First-principles data

| compound | symmetry | case | method | remark | result | lab value |
|---|---|---|---|---|---|---|
| manganese disulphide | Pa-3 | FM ordering | r2SCAN | doubtful: it includes the strain energy of another functional's geometry | formation energy -0.51 eV/atom | MnS2 (hauerite, Pa-3): formation enthalpy = -223.8 kJ/mol (298 K) |
| HfMoCl6 | P312 | at 3 GPa | r2SCAN | - | density of states within about 0.2 eV of the Fermi level 0.388 states/eV per atom; spin polarisation near the Fermi level -100 %; largest spin moment on one atom 1.781 μB | - |
| TiSiC2 | R3m | +2% (0001) biaxial strain | PBEsol | - | volume 11.9 Å³/atom | - |
| B2NP | P-6m2 | - | LDA | - | volume 11.6 Å³/atom | - |
| ordered In0.5Ga0.5P0.5As0.5 | Pm | - | LDA | - | volume 23.5 Å³/atom | - |
| ordered Ge0.25Si0.75 | P3m1 | - | GFN1-xTB (tight binding) | - | volume 22.6 Å³/atom | - |
| tungsten(VI) sulfide | P-42_1m | - | PBEsol | - | density 4.659 g/cm³; mean distance to the nearest neighbour 2.235 Å; lattice constant a 9.207 Å; lattice constant c 4.710 Å; mean distance from the S site to its first shell of neighbours 2.299 Å | - |
| InCu7O4 | C2/m | - | PBE | doubtful | lattice constant a 6.479 Å; lattice constant b 6.055 Å; β of the conventional cell 99.80 °; mean distance from the In site to its 2 nearest neighbours 2.497 Å | - |
| PdAu7 | Cmmm | -2% uniaxial strain along [100] | WC | - | calculated band gap 0.00 eV | - |
| ordered Ta0.25Nb0.75Co2 | R3m | +1.5% (0001) biaxial strain | CHGNet 0.3.0 (machine-learned potential) | - | energy relative to the unstrained cell 4.204 meV/atom; mean in-plane stress, positive in tension 3.264 GPa | - |
| ScPb2NbO6 | Amm2 | -2% (001) biaxial strain | PBEsol | - | energy relative to the unstrained cell 9.564 meV/atom; mean in-plane stress, positive in tension -5.444 GPa | - |
| palladinite (palladous oxide) | - | - | PET-MAD-S 1.6+D3(BJ) (machine-learned potential) | - | lowest optical phonon at the zone centre (negative if imaginary) 161.7 cm⁻¹ | - |
| NiAs-type SnCu | - | -4.5% [0001] uniaxial strain | PBEsol | - | density of states within about 0.2 eV of the Fermi level 0.311 states/eV per atom; mean Fermi velocity 11.86 10⁵ m/s; uniaxial stress, positive in tension -8.279 GPa | - |
| TiHfCN | P4/mmm | - | LDA | - | density of states within about 0.2 eV of the Fermi level 0.276 states/eV per atom; mean Fermi velocity 6.963 10⁵ m/s | - |
| FeNiP | Pm | +1% (010) biaxial strain | PBE | - | calculated band gap 0.00 eV | - |
| ordered Sc0.5In0.5N | R-3m | -1.2% [1-100] uniaxial strain | PET-MAD-S 1.6+D3(BJ) (machine-learned potential) | - | lowest optical phonon at the zone centre (negative if imaginary) 158.7 cm⁻¹ | - |
| MgZn3O4 | Amm2 | - | PBE+D3(BJ) | - | volume 12.6 Å³/atom | - |
| wurtzite boron nitride | - | -1.2% [1-100] uniaxial strain | GFN1-xTB (tight binding) | - | volume 5.9 Å³/atom | unstrained BN (F-43m): volume = 5.91 Å³/atom (diffraction) |
| CdCrV3O10 | C2/m | - | PBE+U | - | net magnetic moment 0.20 μB/atom | - |
| YScAl2O6 | P-3m1 | - | revTPSS | doubtful: it includes the strain energy of another functional's geometry | formation energy -3.28 eV/atom | - |
| ordered In0.5Ga0.5S0.5Se0.5 | P3m1 | - | PBE+D3(BJ) | - | calculated band gap 0.70 eV | - |
| B3 aluminum monophosphide | - | fixed GaP cell | PBE | - | shear modulus (Hill average) 47.32 GPa; Young's modulus (Hill average) 118.6 GPa; elastic constant C11 123.2 GPa; elastic constant C12 58.41 GPa; elastic constant C44 61.00 GPa | - |
| Mo2GaC MAX phase | P63/mmc | -0.75% biaxial strain in the (0001) plane | PET-OMat-S (machine-learned potential) | - | volume 13.3 Å³/atom | - |
| barium hydride iodide | P4/nmm | +1.12% shear deformation between [100] and [001] | LDA (VWN) | - | hole mass (harmonic mean over directions) 0.654 m_e | - |